{"compound": "C", "space_group": "Fd-3m", "system": "-1.5% uniaxial strain along [110]", "method": "GFN1-xTB (tight binding)", "cell volume per atom [A^3/atom]": 6, "experimental value": "unstrained C (Fd-3m): volume = 5.67 Å³/atom (303 K, diffraction)"}